{"compound": "La2HfN2S2", "space_group": "P-6m2", "method": "DFT (r2SCAN)", "cell volume per atom [Å³ per atom]": 20}
{"compound": "ordered AlP0.5As0.5", "space_group": "No. 31", "method": "PET-OMAD-S (machine-learned potential)", "cell volume per atom [Å³ per atom]": 22}
{"compound": "zinc-blende ZnS", "space_group": "F-43m", "system": "-3.6% biaxial strain in the (001) plane", "method": "PET-OMat-S (machine-learned potential)", "cell volume per atom [Å³ per atom]": 20, "experiment": "unstrained ZnS (F-43m): volume = 19.78 Å³/atom (diffraction)"}
{"compound": "HfSiO4", "space_group": "C2/m", "method": "DFT (PBE)", "cell volume per atom [Å³ per atom]": 11, "experiment": "HfSiO4 (I41/amd): volume = 10.73 Å³/atom (diffraction)"}
{"compound": "ordered Pb3Cd0.5Zn0.5Se4", "space_group": "No. 10", "method": "GFN1-xTB (tight binding)", "cell volume per atom [Å³ per atom]": 25}
{"compound": "InN", "space_group": "P63/mmc", "method": "DFT (r2SCAN)", "cell volume per atom [Å³ per atom]": 13, "experiment": "InN (P63mc): volume = 15.39 Å³/atom (diffraction)"}
{"compound": "AgTlSe", "space_group": "Pnma", "method": "r²SCAN+SOC", "cell volume per atom [Å³ per atom]": 25, "experiment": "volume = 25.11 Å³/atom (diffraction)"}
{"compound": "AlBN2", "space_group": "No. 26", "method": "DFT (PBEsol)", "cell volume per atom [Å³ per atom]": 8}
{"compound": "CdO4SnZn", "space_group": "No. 51", "method": "DFT (r2SCAN)", "cell volume per atom [Å³ per atom]": 13}
{"compound": "rock-salt YAs", "space_group": "Fm-3m", "system": "at 1.5 GPa", "method": "DFT (PBE)", "cell volume per atom [Å³ per atom]": 24, "experiment": "YAs (Fm-3m) at ambient pressure: volume = 24.21 Å³/atom (diffraction)"}
{"compound": "MgO3Si", "space_group": "No. 72", "method": "rigid-ion Morse (force field)", "cell volume per atom [Å³ per atom]": 14, "experiment": "MgO3Si (Pbca): volume = 10.42 Å³/atom (diffraction)"}
{"compound": "ordered Ge0.5Si0.5O2", "space_group": "No. 7", "method": "CHGNet 0.3.0 (machine-learned potential)", "cell volume per atom [Å³ per atom]": 16}
{"compound": "ordered HfS0.5Se0.5Te", "space_group": "No. 8", "method": "PBE+D3(BJ)", "cell volume per atom [Å³ per atom]": 26}
{"compound": "CoPdPAs", "space_group": "Pmm2", "method": "DFT (r2SCAN)", "cell volume per atom [Å³ per atom]": 15}
{"compound": "defect chalcopyrite Ga2S4Zn", "method": "DFT (PBEsol)", "cell volume per atom [Å³ per atom]": 21}
{"compound": "MgCoO2", "space_group": "Pmn21", "system": "+2% biaxial strain in the (010) plane", "method": "DFT (PBEsol)", "cell volume per atom [Å³ per atom]": 12}